Computed values

Sn₃TeS₅ (#157)
functional: Meep, on r2SCAN+rVV10 with the gap of HSE06
wire-grid extinction ratio at 193 nm: 26.9 dB
wire-grid transmittance at 193 nm: 32 %

YWN₃ (#161)
functional: DFT (r2SCAN)
electronic permittivity by r2SCAN: 10.85

Pd3TeSe3 (R3m), spin-orbit: if heavy
functional: the Boltzmann equation for a metal (r2SCAN, scaled by Ziman's formula, with PBEsol's spin-orbit correction)
phonon-limited resistivity at 77 K by Ziman's formula in r2SCAN, with any correction for spin-orbit coupling: 4.52 μΩ cm

NaCaTi₃NbV₂Co₆Sb₈ (#6)
functional: hybrid DFT (HSE06)
calculated band gap: 0.25 eV

NaInSb₄ (#62)
functional: DFT (r2SCAN)
net magnetic moment: 0.00 μB/atom

Si2AsP (P-6m2)
functional: hybrid DFT (HSE06)
calculated band gap: 0.69 eV

TlPb₆BiNiSi₆O₂₁ (#148)
functional: hybrid DFT (HSE06)
calculated band gap: 3.66 eV

Li₄Al₄Ti₂Nb₄WO₂₅ (#1)
functional: DFT (r2SCAN)
net magnetic moment: 0.00 μB/atom

CaRuO4 (Pbcn)
functional: hybrid DFT (HSE06)
calculated least direct gap: 2.16 eV
calculated band gap with spin-orbit coupling: 2.11 eV

HfTiSi₂Te₂ (#99)
functional: r2SCAN+D4
volume: 21.4 Å³/atom

Cu₂O (#227)
functional: r2SCAN+U
volume: 24.9 Å³/atom
experiment: Cu2O (Pn-3m): volume = 12.97 Å³/atom (diffraction)

NaAg₂Tl (#51)
functional: DFT (r2SCAN)
shear modulus: 13 GPa
Young's modulus: 36 GPa

TlCoO3 (Pnma)
functional: r2SCAN+U
bulk modulus: 211 GPa

La₃Ti₂Ge₄N₁₁(111̄) slab (#7)
functional: DFT (r2SCAN)
surface energy: 1.39 J/m2

CaLaH₅ (#123)
functional: DFT (PBEsol)
shear modulus: 45 GPa
Young's modulus: 110 GPa

Lu₂ScGa₃O₉ (#185)
functional: DFT (r2SCAN)
shear modulus: 89 GPa
Young's modulus: 231 GPa